Calculated properties

Compound, Symmetry, Case, expt., Theory, Remark, Result
PbTiO₃, "Pm-3m, cubic", P = 5 GPa, "PbTiO3 (P4mm) at ambient pressure: volume = 12.66 Å³/atom (90 K, diffraction)", WC, -, volume 11.9 Å³ per atom
LiLaVAs₂, "Pmmm, orthorhombic", "+3.6% biaxial strain in (100), no Poisson relaxation", -, rSCAN, -, magnetic moment 0.52 μB per atom
ZrTiSn₂S₈, -, "nanosheet, +4% equibiaxial in-plane strain", -, optB88-vdW, -, calculated smallest direct gap 0.373 eV
MgPbS₂, "Pmmn, orthorhombic", -, -, PBEsol, -, bulk modulus 65 GPa
NbTi₃Al₄, "P4/mmm, tetragonal", -, -, PET-OMAD-S (machine-learned potential), without LO-TO splitting, highest zone-center phonon 319 cm⁻¹
beta-Mg₃As₂, -, -, -, PBEsol, -, bulk modulus 58 GPa
NbSn2Se6, C2/m, -, -, PBE+D3(BJ), -, density 6.075 g/cm³; mean distance to the nearest neighbour 2.647 Å; lattice constant a 13.53 Å; lattice constant b 3.695 Å; lattice constant c 8.960 Å; β of the conventional cell 101.0 °
BeZnSTe, "Cm, monoclinic", -, -, r2SCAN, doubtful, electron effective mass 0.38 electron masses